Formula & Space group & Case & Functional & Remark & Result & experiment \\
\hline
SmNbO4 (samarium niobate) & C2/c & - & DD-r2SCANH & 4f levels left out & computed band gap 6.06 eV & band gap = 4.95 eV (monoclinic fergusonite, powder, UV-vis diffuse reflectance) \\
chalcopyrite copper aluminum diselenide & - & elements: metals & r2SCAN+rVV10 & - & energy of the cheapest swap of two unlike atoms 1.25 eV & - \\
Zr5C4 & R-3m & Al at infinite dilution & DFT-r2SCAN & - & heat of solution of Al 0.81 eV; heat of solution of Al at saturation 1.71 eV; change of volume by one atom of Al -5.5 Å³ & - \\
CdI2-type vanadium ditelluride & - & - & vdW-DF-cx & - & formation energy -0.32 eV/atom & - \\
HgCdTeSe & R3m & - & DFT-HSE06 & - & computed least direct gap 0.40 eV & - \\
HfRhSn & P-62m & - & DFT-r2SCAN & - & formation energy -0.76 eV/atom & - \\
κ-phase Hf9W4Co & - & (10-10) surface, no spin & DFT-r2SCAN & - & surface energy 2.28 J/m2 & - \\
Pt3P2S8 & P-3m1 & - & DFT-HSE06 & - & computed least direct gap 3.23 eV; computed band gap with spin-orbit coupling 2.95 eV & - \\